Calculated properties

Crystal & Symmetry & experiment & Method & Remark & Result \\
\hline
BaZnOS & Pca2$_1$ & BaZnOS (Cmcm): band gap 3.9 eV (powder, diffuse reflectance) & HSE06 hybrid DFT & - & calculated smallest valence-to-conduction band separation at the same k-point 3.06 eV; calculated E$_g$ (with SOC) 3.03 eV \\
Sr$_2$HCl$_2$F & P$\bar{4}$m2 & - & HSE06 hybrid DFT & - & calculated smallest valence-to-conduction band separation at the same k-point 5.58 eV; calculated E$_g$ (with SOC) 5.58 eV \\
NdYCrN$_4$ & P2$_1$/m & - & r2SCAN meta-GGA & 4f levels left out & calculated smallest valence-to-conduction band separation at the same k-point 1.62 eV \\
CuAu-ordered InGaSb$_2$ & P$\bar{4}$m2 & Ga0.5In0.5Sb (alloy, F-43m): band gap 0.43 eV & GW (G0W0 from HSE06) & - & calculated smallest valence-to-conduction band separation at the same k-point 0.49 eV; renormalisation factor Z at the valence-band maximum 0.76; CBM quasiparticle weight Z 0.77 \\
C$_6$H$_{15}$NO$_8$ & P2$_1$ & - & HSE06 hybrid DFT & - & calculated smallest valence-to-conduction band separation at the same k-point 6.47 eV; calculated E$_g$ (with SOC) 6.35 eV \\
BaWS$_4$ & I4$_1$/a & - & HSE06 hybrid DFT & - & calculated smallest valence-to-conduction band separation at the same k-point 2.34 eV; calculated E$_g$ (with SOC) 2.27 eV; calculated min. direct gap (incl. SOC) 2.34 eV \\
CuPt-ordered Ga2AsP & R3m & Ga2AsP (alloy, F-43m): band gap 2.0 eV (300 K); GaP0.5As0.5 (alloy, F-43m): smallest direct gap 2.04 eV (polycrystal, 1e+17 carriers per cm³, 300 K, electroreflectance) & GW (G0W0 from r²SCAN) & - & calculated smallest valence-to-conduction band separation at the same k-point 2.04 eV; renormalisation factor Z at the valence-band maximum 0.78; CBM quasiparticle weight Z 0.79; calculated E$_g$ (with SOC) 1.95 eV; calculated min. direct gap (incl. SOC) 1.95 eV \\
Ag$_2$CdSiTe$_3$Se & Cm & - & HSE06 hybrid DFT & - & calculated smallest valence-to-conduction band separation at the same k-point 1.14 eV; calculated E$_g$ (with SOC) 0.99 eV; calculated min. direct gap (incl. SOC) 0.99 eV \\
Sr$_2$MgBi$_2$ & Cmc2$_1$ & - & HSE06 hybrid DFT & - & calculated smallest valence-to-conduction band separation at the same k-point 1.01 eV; calculated E$_g$ (with SOC) 0.47 eV; calculated min. direct gap (incl. SOC) 0.47 eV \\
BSCCO-2212 (Sr$_2$CaBi$_2$Cu$_2$O$_8$) & Ccc2 & - & r²SCAN+U+rVV10 & - & calculated smallest valence-to-conduction band separation at the same k-point 1.00 eV; calculated E$_g$ (with SOC) 0.29 eV \\
Mg2CdZnO4 & I-42m & - & HSE06 hybrid DFT & - & calculated smallest valence-to-conduction band separation at the same k-point 2.99 eV; calculated E$_g$ (with SOC) 2.98 eV \\
Bi2HfS5 & Cmcm & - & HSE06 hybrid DFT & - & calculated smallest valence-to-conduction band separation at the same k-point 2.13 eV; calculated E$_g$ (with SOC) 1.39 eV; calculated min. direct gap (incl. SOC) 1.55 eV \\